Calculated properties

Crystal	Symmetry	Theory	Result	experimental value
orthorhombic LiMgNi4B3	C222	DFT-r2SCAN	density 5.63 g/cm³; cohesive energy 4.85 eV/atom; states at Fermi level 0.228 per eV per atom	-
orthorhombic BaSiN2	I222	DFT-HSE06	formation energy -1.07 eV/atom	-
monoclinic Ba2VO3F3	Cm	DFT-PBEsol	volume 14.5 Å³/atom	-
orthorhombic Sr2PdO3	Immm	DFT-HSE06	calculated band gap 2.05 eV	-
orthorhombic KCN	Pmmn	DFT-HSE06	calculated least direct gap 7.14 eV	-
sulvanite-type Cu3TaS4	-	DD-r2SCANH with spin-orbit coupling	excess of the least direct gap over the band gap by DD-r2SCANH 0.54 eV	-
orthorhombic KC8Br	Pmmm	r2SCAN+rVV10	density 2.48 g/cm³; cohesive energy 6.76 eV/atom; states at Fermi level 0.004 per eV per atom	-
FrCrF4	P-62m	r2SCAN+U+rVV10	largest atomic moment 2.35 μB; magnetisation 0.00 T; lead of parallel spins over the best other order -17 meV per magnetic atom	-
TlBiSe2	R-3m	r2SCAN+rVV10	exfoliation energy 21.0 meV/Å²	-
hexagonal BeCN2	P6_3mc	r2SCAN+rVV10	density 2.28 g/cm³; cohesive energy 5.81 eV/atom	-
monoclinic KMoCl6	C2	r2SCAN+U+rVV10	formation energy -1.25 eV/atom	-
rhombohedral ThV2O7	R-3m	r2SCAN+U	volume 23.0 Å³/atom	ThV2O7 (Pna21): volume = 14.23 Å³/atom (293 K, diffraction)
CoI2	C2	r2SCAN+U	volume 68.0 Å³/atom	-
triclinic NaMn(OH)4	P-1	r2SCAN+U+rVV10	formation energy -1.46 eV/atom	-
NbMoCl6	C2	r2SCAN+U	calculated least direct gap 0.39 eV	-
monoclinic Pb2PtI6	P2_1/c	r2SCAN+rVV10	formation energy -0.47 eV/atom	-